orthorhombic WO2Cl2 [Pmc2_1, orthorhombic], -2% (100) biaxial strain / M08-SO / computed band gap 5.51 eV; vs measured: unstrained WO2Cl2 (Cc): band gap 2.8 eV (UV-vis diffuse reflectance)
orthorhombic GeSe, under uniaxial strain of +1% in the [010] direction / HSE06 hybrid DFT / computed band gap 1.49 eV; vs measured: unstrained GeSe (Pnma): band gap 1.0 eV (single crystal, optical absorption)
orthorhombic AlBN2 [Pmc2_1, orthorhombic], -3.6% (100) biaxial strain / r2SCAN meta-GGA / computed band gap 4.94 eV
Sr2CaPbTe4 [P2/m], +1% uniaxial strain along [001] / HSE06 hybrid DFT / computed band gap 2.77 eV
tetragonal Ga2Ti6C [P4/mmm, tetragonal], under uniaxial strain of +1% in the [001] direction / HSE06 hybrid DFT / computed band gap 0.00 eV
tetragonal Cu4Ni [I4/m, tetragonal], under biaxial strain of +2.4% in the (001) plane, other dimensions fixed / HSE06 hybrid DFT / computed band gap 0.00 eV; vs measured: unstrained Cu0.8Ni0.2 (alloy): band gap 0 eV (metallic, no gap)
tetragonal GaKTe2 [I4/mcm, tetragonal] / SCAN / computed band gap 1.00 eV
B2 GaCo, +2% (111) biaxial strain / r²SCAN-L / computed band gap 0.00 eV
trigonal Zn2RbCsAs2 [P-3m1, trigonal] / HSE06 hybrid DFT / computed band gap 1.07 eV
orthorhombic ZnCuAs [Cmcm, orthorhombic] / DFT-LDA / computed band gap 0.00 eV
orthorhombic InB4N5 [Imm2, orthorhombic], P = 3 GPa / HSE06 hybrid DFT / computed band gap 3.11 eV
In4PAs3 [Amm2] / HSEsol / computed band gap 0.48 eV
1T-SnSe2 [P-3m1, trigonal], P = 1 GPa / HSE06+D3(BJ) / computed band gap 1.19 eV; vs measured: SnSe2 (1T layered hexagonal (trigonal), P-3m1) at ambient pressure: band gap 1.21 eV (77.6 K, scanning tunneling spectroscopy)
tetragonal Si3C [P-4m2, tetragonal], under biaxial strain of +1.6% in the (001) plane, other dimensions fixed / HSE06 hybrid DFT / computed band gap 0.00 eV
trigonal SnHf2SSe5 [P3m1, trigonal], under uniaxial strain of +2.4% in the [11-20] direction / RS-DDH / computed band gap 1.04 eV
rhombohedral Al2GaSc2N5 [R3m, rhombohedral] / HISS / computed band gap 2.34 eV